rock-salt MgSe [Fm-3m] / GGA-PBEsol / νH 0.223 / longitudinal wave velocity of the polycrystalline aggregate 5.427 km s⁻¹ / transverse sound velocity vt of the polycrystalline aggregate 3.241 km s⁻¹ / θD from elastic constants 392.1 K
Ge (germanium) / GGA-PBEsol / νH 0.219 / longitudinal wave velocity of the polycrystalline aggregate 4.996 km s⁻¹ / transverse sound velocity vt of the polycrystalline aggregate 2.997 km s⁻¹ / θD from elastic constants 347.1 K [measured: Poisson's ratio 0.28, longitudinal speed of sound 5.41 km/s, transverse speed of sound 3.18 km/s (298 K, quasi-isotropic), Debye temperature 374 K (compiled low-temperature limit)]
rock salt scandium nitride / LDA / νH 0.190 / longitudinal wave velocity of the polycrystalline aggregate 10.17 km s⁻¹ / transverse sound velocity vt of the polycrystalline aggregate 6.293 km s⁻¹ / θD from elastic constants 931.9 K [measured: Debye temperature 721 K]